Calculated properties

Formula, Space group, Case, Functional, Remark, Result, experiment
Na2NiO2, "Cmc2_1, #36", "neutral V_Ni center, supercell size: 30 atoms", HSEsol, -, theoretical gap between the highest occupied and lowest unoccupied levels 1.164 eV; net μ_spin per cell 2 μB; largest single-site spin moment (m_max) 0.807 μB, -
Ca5Cu2In, Fmmm, -, r2SCAN+SOC, -, average DOS within approximately ±0.4 eV of the Fermi level 0.618 states/eV per atom, -
ordered BiOCl0.5Br0.5, "P4mm, #99", "two-dimensional structure, 1-layer slab", r2SCAN+D3(BJ), -, ionisation energy 7.6 eV, -
Ta5Mo3, "I4mm, #107", "Zr_Ta center (site 1 of 4), 1 of 20 replaced", DFT (r2SCAN), -, cell parameter a 4.561 Å; length of lattice vector c 13.16 Å; mean distance between the dopant and its 14 nearest neighbours 3.027 Å; lattice volume change on a per-atom basis 0.647 %, -
Ca3Ga4Si2, C2/m, "(110) surface, 7.8 Å film", DFT (r2SCAN), -, mean nearest-neighbour (NN) spacing 2.632 Å; slab thickness between the outermost nuclei 6.873 Å; shortest interatomic distance 2.360 Å, -
YIr6Ge3Si, "P-6m2, #187", "neutral V_Ge center, supercell size: 33 atoms", hybrid DFT (HSE06), -, average DOS within approximately ±0.4 eV of the Fermi level 0.329 states/eV per atom, -
Lu4Hf3O12, P-1, "P substituting for O (site 6 of 6), 1 in 24", EV93, -, net μ_spin per cell 0.996 μB; largest single-site spin moment (m_max) 0.319 μB, -
Mg9Si5, "P6_3/m, #176", "Pb_Si center (site 3 of 3), 1 of 10 replaced", DFT (PBEsol), -, average DOS within approximately ±0.4 eV of the Fermi level 0.154 states/eV per atom, -
ordered In0.8Ga0.2As(100) surface, "I-4, #82", 14.2 Å thin film, HSEsol, -, theoretical E_gap 1.3 eV, "In0.8Ga0.2As (alloy, zinc blende, F-43m): band gap 0.51 eV (film, 300 K, photoluminescence)"
PtPdNi3, C2/m, "Au substituting for Pd, 1 in 6", DFT (PBEsol), -, average DOS within approximately ±0.4 eV of the Fermi level 1.463 states/eV per atom; DOS spin polarization near E_F -53.56 %; net μ_spin per cell 15.97 μB; largest single-site spin moment (m_max) 0.791 μB, -
Cs2Sr2STe2, "C2/m, #12", -, DFT (r2SCAN), -, B_0 13 GPa, -
tantalum trisulfide, "P2_1/m, #11", -, rev-vdW-DF2, -, mean atomic volume 19 A^3/atom, "TaS3 (C2/m): volume 19.46 Å³/atom (293 K, diffraction)"
Ni2Al9, "P2_1/c, #14", "neutral V_Al center (site 5 of 5), Al-rich limit, 44-atom supercell", DFT (PBEsol), -, formation energy 1.2 eV, -
ScPd2AgGa2(10-10) surface, "P-3m1, #164", 7.6 Å thin film, OFR2, -, average DOS within approximately ±0.2 eV of the Fermi level 0.594 states/eV per atom, -
ordered Cd0.5Zn0.5Se0.5Te0.5, "R3m, #160", "neutral Cd_i center, supercell size: 28 atoms", HISS, -, theoretical widest band gap in the vicinity of the Fermi level 1.390 eV; theoretical gap between the highest occupied and lowest unoccupied levels 1.390 eV, -
BaPtZnIn, R3m, "Fe substituting for Pt, 1 in 8", BEEF-vdW, -, average DOS within approximately ±0.4 eV of the Fermi level 0.614 states/eV per atom; DOS spin polarization near E_F -9.44 %; net μ_spin per cell 2.371 μB; largest single-site spin moment (m_max) 2.505 μB, -
BeHg6Te7, "R3, #146", "neutral Cu_i center, supercell size: 28 atoms, reference: pure elements", hybrid DFT (HSE06), doubtful: it includes the strain energy of another functional's geometry, formation energy 1.4 eV, -
HfTeH2, R3m, "(11-20) surface, 8.9 Å film", hybrid DFT (HSE06), -, ionisation energy 5.2 eV, -
Ti5N, "C2/c, #15", -, DFT (PBEsol), -, mean atomic volume 15 A^3/atom, -
NiIn2(100) surface, "Fddd, #70", 7.9 Å thin film, HSE12, -, average DOS within approximately ±0.2 eV of the Fermi level 0.330 states/eV per atom, -
KRhSe2, "R3m, #160", "Mn_Rh center, doped with 25% manganese", PBEsol+SOC, -, net μ_spin per cell 4 μB; largest single-site spin moment (m_max) 3.789 μB; largest absolute orbital contribution to an atom's magnetic moment 0.016 μB, -
SiCN2, "Pmn2_1, #31", -, DFT (r2SCAN), -, mean atomic volume 9 A^3/atom, -
In5P3As2, C2, "(100) surface, 9.4 Å film", DFT (r2SCAN), -, ionisation energy 4.8 eV, -
Sc4Bi2O, I4/mmm, "(100) surface, 6.4 Å film", hybrid DFT (HSE06), -, average DOS within approximately ±0.2 eV of the Fermi level 0.910 states/eV per atom, -
MgZn5Se4Te2(10-10) surface, "P31m, #157", 18.5 Å thin film, DFT (PBEsol), -, theoretical smallest valence-to-conduction band gap at the same k-point 1.667 eV, -
Mo3Pd13, "Amm2, #38", "neutral V_Mo center (next to 1 Mo and 11 Pd), Mo-rich limit, 32-atom supercell", PET-OMAD-S (machine-learned potential), -, formation energy 1.5 eV, -
TiZrTaSe6, -, "Sn_Ti center in a sheet, 1 of 4 replaced", optPBE-vdW, doubtful: it includes the strain energy of another functional's geometry, substitutional energy 2.7 eV, -
NbNi8, I4/mmm, -, MACE-MPA-0 (machine-learned potential), -, "elastic stiffness c44 119.2 GPa; Poisson's ratio (Hill) 0.319; longitudinal acoustic velocity (polycrystalline average) 6.038 km s⁻¹; speed of sound (shear waves, polycrystal) 3.111 km s⁻¹; θ_D^el 457.8 K", -
Al2PAs, Pmn21, "(100) surface, 9.8 Å film", hybrid DFT (HSE06), -, ionisation energy 6.1 eV, -
HfVAu4(110) surface, "P4/mmm, #123", 9.8 Å thin film, hybrid DFT (HSE06), doubtful: it includes the strain energy of another functional's geometry, specific surface energy 1.2 J m-2, -
keatite (silica), -, "P_Si center (site 1 of 2), 1 of 12 replaced", r2SCAN+rVV10, -, substitutional energy 6.2 eV, -
Ti2NbMo5, "I4/mmm, #139", "neutral V_Mo center (next to 2 Mo, 2 Nb and 4 Ti), supercell size: 32 atoms, reference: pure elements", DFT (r2SCAN), -, formation energy 2.8 eV, -